{"compound": "Hf₂ReAg", "space_group": "P4/mmm", "method": "Ziman's formula (on r2SCAN's electron-phonon coupling, with PBEsol's spin-orbit correction)", "rise of the phonon-limited resistivity with temperature at 300 K in r2SCAN, with any correction for spin-orbit coupling [% per K]": 0.348}
{"compound": "cubic strontium titanate", "space_group": "Pm3̄m", "method": "r2SCAN with the gap of HSE06, with independent particles", "highest principal refractive index at 450 nm": 2.40}
{"compound": "GaGeO3", "space_group": "P-31m", "method": "Boltzmann equation in the hybrid HSE06", "share of the lattice thermal conductivity that is tunnelling between modes at 300 K by the Boltzmann equation in HSE06 [%]": 1.62, "ratio of the best direction's lattice thermal conductivity to the worst's at 300 K by the Boltzmann equation in HSE06": 1.41, "lattice thermal conductivity in its worst direction at 300 K by the Boltzmann equation in HSE06 [W/(m K)]": 20.32, "mean width of the phonons, as a share of their frequency, at 300 K by the Boltzmann equation in HSE06 [%]": 1.29, "mean lattice thermal conductivity at 300 K by the Boltzmann equation in HSE06 [W/(m K)]": 25.93, "mean lattice thermal conductivity in HSE06 at 300 K in grains of 20 nm [W/(m K)]": 5}
{"compound": "Sc₃IrZn₂", "space_group": "Cmmm", "method": "r2SCAN, for the best-conducting or the mean polarisation", "remark": "above a zero of ε1 at 2.13 eV that is too damped to count", "energy of the lowest plasmon for the best-conducting or the mean polarisation [eV]": 13.47}
{"compound": "Ba₂TiOF₆(001) slab", "space_group": "Cc", "method": "r2SCAN+U+rVV10", "surface energy [J/m²]": 0.67}
{"compound": "antifluorite magnesium silicide", "experiment": "volume = 21.34 Å³/atom (diffraction)", "method": "r2SCANh", "volume [Å³ per atom]": 21.2}
{"compound": "SrAg₂MnV₂O₈", "space_group": "C2/c", "method": "r2SCAN+U", "remark": "the magnetic order is undecided", "net magnetic moment [μB per atom]": 0.36}
{"compound": "ZnGa4As4S", "space_group": "R3m", "method": "r²SCAN", "electronic permittivity by r2SCAN": 10.08}